- zinc blende GaP [F-43m], at 0.5 GPa: GW (G0W0 from PBEsol) calculated min. direct gap 2.801 eV; vs lab value: GaP (zincblende, F-43m) at ambient pressure: smallest direct gap = 2.78 eV (300 K)
- zinc blende ZnSe, at 2 GPa: HSE06@PBE calculated min. direct gap 2.533 eV; vs lab value: ZnSe (F-43m) at ambient pressure: band gap = 2.8 eV (bulk)
- wurtzite GeC [P63mc], at 3 GPa: GW (G0W0 from PBEsol) calculated min. direct gap 3.975 eV
- ordered Hg₀.₅Cd₀.₅S [R3m]: HSE06@PBE calculated min. direct gap 1.078 eV
- wurtzite AlN [P6₃mc], -1% biaxial strain in the (0001) plane: GW (G0W0 from PBE) calculated min. direct gap 5.988 eV; vs lab value: unstrained AlN (wurtzite, P63mc): band gap = 6.0 eV (300 K)
- zinc-blende CdS [F-43m]: GLLB-SC calculated min. direct gap 2.357 eV; vs lab value: band gap = 2.42 eV (sphalerite, 298 K)
- B1 PbSe: r2SCAN+rVV10 calculated min. direct gap 0.583 eV; vs lab value: smallest direct gap = 0.29 eV (rocksalt, 300 K, direct)
- B₂NP [P-4m2], -0.5% uniaxial strain along [001]: HSE06@PBE calculated min. direct gap 1.352 eV
- RbBiS2 [R-3m]: mBJ calculated min. direct gap 2.533 eV
- GaAl₂N₃ [P3m1], -3% biaxial strain in the (0001) plane, other dimensions held: rSCAN calculated min. direct gap 3.850 eV; vs lab value: GaAl2N3 (alloy, P63mc): band gap = 4.87 eV (film, optical transmittance and reflectance)
- LiTlO2 [I41/amd]: rev-vdW-DF2 calculated min. direct gap 1.143 eV
- rock salt NaBr [Fm-3m], -1% uniaxial strain along [001]: GW (G0W0 from LDA) calculated min. direct gap 6.560 eV; vs lab value: unstrained NaBr (Fm-3m): band gap = 7.1 eV
- zinc-blende AlAs [F-43m], +0.5% uniaxial strain along [111]: GW (G0W0 from PBE) calculated min. direct gap 2.943 eV; vs lab value: unstrained AlAs (F-43m): smallest direct gap = 3.0 eV (298 K)
- ordered Cd₀.₅Zn₀.₅S [P3m1]: DFT-HSE06 calculated min. direct gap 2.584 eV
- AlBPSb [P3m1], +0.8% uniaxial strain along [0001]: PBE0 calculated min. direct gap 2.760 eV
- rock salt BaS [Fm-3m]: GW (G0W0 from PBE) calculated min. direct gap 3.637 eV; vs lab value: smallest direct gap = 3.94 eV (NaCl structure, 2 K, at X)
- InAl₂As₃ [I-4m2]: DFT-PBEsol calculated min. direct gap 0.998 eV
- ordered Sc₀.₅Al₀.₅N [P3m1], +2.4% biaxial strain in the (0001) plane: DFT-HSE06 calculated min. direct gap 4.021 eV
- ordered In₀.₅Al₀.₅N [R3m], +3% biaxial strain in the (0001) plane: r2SCAN+rVV10 calculated min. direct gap 1.203 eV; vs lab value: In0.5Al0.5N (alloy, wurtzite, P63mc): optical gap = 2.56 eV (film, sputtered on sapphire, degenerate n-type 10^20-10^21 cm-3, Burstein-Moss shifted)
- CsCl-type CsI [Pm-3m]: HSE06@PBE calculated min. direct gap 5.027 eV; vs lab value: band gap = 6.3 eV (B2 (CsCl-type))
- BaGaGeH [P3m1]: HSE06@PBE calculated min. direct gap 0.600 eV
- ordered InSe₀.₅S₀.₅ [R3m]: PBEsol+D3(BJ) calculated min. direct gap 0.573 eV
- rock salt BaSe, -2% uniaxial strain along [111]: PBE0 calculated min. direct gap 3.747 eV; vs lab value: unstrained BaSe (NaCl structure, Fm-3m): smallest direct gap = 3.66 eV (2 K, at X)
- SnZrSe₄ [I-4], on the lattice of SnGeSe4: DFT-HSE06 calculated min. direct gap 2.122 eV
- rutile GeO2 [P42/mnm], +1.5% biaxial strain in the (001) plane: revPBE calculated min. direct gap 1.286 eV; vs lab value: unstrained GeO2 (rutile, P42/mnm): band gap = 4.68 eV
- InGa₂AlP₄ [P-4m2]: DFT (LDA) calculated min. direct gap 1.324 eV
- AlBNAs [R3m]: HSE06@PBE calculated min. direct gap 1.390 eV
- HfPdSi [F-43m]: GW (G0W0 from PBE) calculated min. direct gap 2.046 eV
- calcite CaCO₃ [R-3c], at 5 GPa: HSE06@PBE calculated min. direct gap 7.438 eV
- beta-PbF₂, at 5 GPa: GW (G0W0 from PBEsol) calculated min. direct gap 6.583 eV; vs lab value: PbF2 (cubic, Fm-3m) at ambient pressure: band gap = 5.0 eV
- LiBeAs [P4/nmm]: GW (G0W0 from PBE) calculated min. direct gap 1.984 eV
- ZrPtGe [F-43m], +2% biaxial strain in the (111) plane: DFT-PBE calculated min. direct gap 1.418 eV